DFT results

PBE+D3(BJ) run on BiSbS₃ (P2₁/m), two-dimensional (2D) nanosheet, number of layers: 1 finished: electron effective mass m* = 0.17 m_e
DFT-PBE run on SiC (P3m1), N substituting for C (site 2 of 5), 1 in 20 (remark: doubtful) finished: total spin magnetic moment of the cell = 0.125 μB, largest atomic spin magnetic moment = 0.004 μB
LAK run on stishovite (silicon dioxide), (100) facet, 14.7 Å thick layer finished: theoretical lowest direct bandgap = 5.614 eV; vs experiment: bulk SiO2 (P42/mnm): optical gap = 8.75 eV (single crystal, 290 K, optical absorption threshold)
DFT-PBEsol run on SnSi₇ (Pm), neutral v_Si (site 2 of 7), -1% biaxial strain in the (001) plane ({10-10} of the parent hexagonal lattice), 32-atom supercell, Sn-rich conditions finished: E_f = 1.4 eV
PBEsol+D3 run on Sn₂SSe₃ (Cm), two-dimensional (2D) nanosheet, number of layers: 1 (remark: doubtful) finished: conduction band minimum below the vacuum level = 5.3 eV
DFT-PBEsol run on calcium copper oxychloride (Ca₂CuO₂Cl₂) (I4/mmm), (100) facet, 3.8 Å thick layer finished: vacuum work function = 5.3 eV
DFT (LDA) run on In3GaSe2S2 (R3m) finished: theoretical largest energy gap near the Fermi level = 0.428 eV, theoretical E_gap (HOMO-LUMO) = 0.428 eV
DFT-PBEsol run on Ba₂Ca₅(100) surface (C2/m), 6.6 Å thick layer finished: average nearest-neighbour interatomic distance = 3.782 Å, film thickness t from the outermost nuclear positions = 5.210 Å, shortest nearest-neighbor distance = 3.645 Å
SCAN run on A15 Mo₃Pt (Pm3̄n), neutral v_Mo, 32-atom supercell finished: density of states within about 0.4 eV of the Fermi energy = 0.935 states/eV per atom
DFT-PBEsol run on alpha-germanium monoselenide (Pnma), two-dimensional (2D) nanosheet, number of layers: 1 (remark: doubtful: it includes the strain energy of another functional's geometry) finished: heat of formation = -0.2 eV per atom
DFT-PBEsol run on LiGe (I41/a), (110) surface, 3.5 Å film finished: density of states within about 0.2 eV of the Fermi energy = 0.307 states/eV per atom
DFT-PBEsol run on SrAl₂Si₂ (P3̄m1), neutral Si_Al, 30-atom supercell finished: density of states within about 0.4 eV of the Fermi energy = 0.173 states/eV per atom
DFT-PBEsol run on Ni₂AlAs(010) surface (Pmc2₁), 16.7 Å thick layer finished: theoretical band gap = 0.0 eV
PW91 run on FeSi-type ruthenium monosilicide(001) surface, 21.3 Å thick layer finished: theoretical band gap = 0.0 eV; vs experiment: bulk RuSi (P213): band gap = 0.26 eV (electrical transport)
DFT-PBEsol run on Nb₃VC₂ (P3m1), N_C (next to 6 Nb), 25% N doping finished: theoretical E_gap (HOMO-LUMO) = 0.000 eV
PBE+D3(BJ) run on 4H-lead(II) iodide, Cu_Pb, 1 out of 8 finished: energy of substitution = 2.4 eV
DFT-PBEsol run on face-centered cubic aluminum(110) surface, 8.5 Å thick layer (remark: doubtful) finished: density of states within about 0.2 eV of the Fermi energy = 0.538 states/eV per atom
DFT-PBEsol run on Cd₂SeTe (P4̄m2), P_Te, biaxial ε∥ = -2.4% on (001), doping level 1/8 finished: theoretical largest energy gap near the Fermi level = 0.379 eV, theoretical E_gap (HOMO-LUMO) = 0.000 eV
DFT (LDA) run on C11b molybdenum disilicide(110) surface, 11.3 Å thick layer finished: DOS(EF) = 0.354 states/eV per atom
PBEsol+U run on HfZrTi₂O₈ (P422) finished: electron effective mass m* = 3.31 m_e
DFT-PBE run on Sc₃In₂N₅ (C2/m) finished: theoretical largest energy gap near the Fermi level = 1.415 eV, theoretical E_gap (HOMO-LUMO) = 1.415 eV
PBE+D3(BJ) run on B1 cesium iodide(110) surface, 10.8 Å thick layer (remark: doubtful: it includes the strain energy of another functional's geometry) finished: E_surf = 0.2 J/m2
HSE06@PBE run on GaAlN₂ (P3m1), neutral Ga_Al (site 2 of 3), 48-atom supercell finished: theoretical largest energy gap near the Fermi level = 3.807 eV, theoretical E_gap (HOMO-LUMO) = 3.807 eV
DFT-PBE run on Co₂NiSi₆ (I4/mmm) (remark: doubtful: it includes the strain energy of another functional's geometry) finished: heat of formation = -0.5 eV per atom
DFT-PBE run on TiMo₂RuN₂ (Imm2) (remark: doubtful: it includes the strain energy of another functional's geometry) finished: heat of formation = -0.4 eV per atom
DFT (r2SCAN) run on Ti₂NbN₃ (I4/mmm), Sn_Nb, 1 out of 5 finished: density of states within about 0.4 eV of the Fermi energy = 0.435 states/eV per atom
PBEsol+D3(BJ) run on RbCd3HgAs3 (Pmm2) (remark: doubtful: it includes the strain energy of another functional's geometry) finished: mixing energy relative to RbHg₄As₃ and RbCd₄As₃ in the P4/mmm structure = 7.468 meV per atom
DFT (r2SCAN) run on α-Sr₂CrO₄(001) surface, 12.5 Å thick layer finished: E_surf = 0.7 J/m2
MEAM (force field) run on CaMg(100) surface (Cmmm), 7.8 Å thick layer finished: E_surf = 0.6 J/m2
WC run on potassium bismuth sulfide (KBiS₂), film, in (112̄0) orientation,, t ≈ 10 Å, outermost K atoms replaced with Na finished: theoretical lowest direct bandgap = 1.079 eV
rev-vdW-DF2 run on TiPtSe4 (P-3m1), As substituting for Se (next to 3 Ti), 1 in 16 finished: density of states within about 0.4 eV of the Fermi energy = 0.265 states/eV per atom
DFT-PBEsol run on AlSb (F-43m), (110) surface, 6.6 Å film (remark: doubtful: it includes the strain energy of another functional's geometry) finished: E_surf = 0.7 J/m2